Simulation summary

Within MEAM (force field), Ni7Al3 in C2/m is found to have a volume of 11.5 Å³/atom.

MgYZn in P$\bar{6}$2m was studied in r2SCAN, where its volume equals 22.6 Å³/atom.

Within r2SCAN+D4, lanthanum pyrosilicate in C2/m is found to have a volume of 14.6 Å³/atom. As measured, La2Si2O7 (P-1) has a volume of 13.17 Å³/atom (diffraction).

DyNi2Si2 in I4/mmm, no. 139 was studied in PET-OMat-S (machine-learned potential), where its volume equals 14.9 Å³/atom.

Ag$_2$Ge$_4$As$_3$P$_3$ in P1 was studied in SevenNet-0 (machine-learned potential), where its volume equals 22.8 Å³/atom.

Within PBEsol, Sc$_2$Ge in P4/nmm is found to have a volume of 20.0 Å³/atom.

ZrTi$_3$Ni$_4$In$_2$Sb$_2$ in C2 was studied in HSE06, where its volume equals 17.5 Å³/atom.

Within HSE06, AgLuTe$_2$ in P$\bar{3}$m1 is found to have a volume of 28.3 Å³/atom.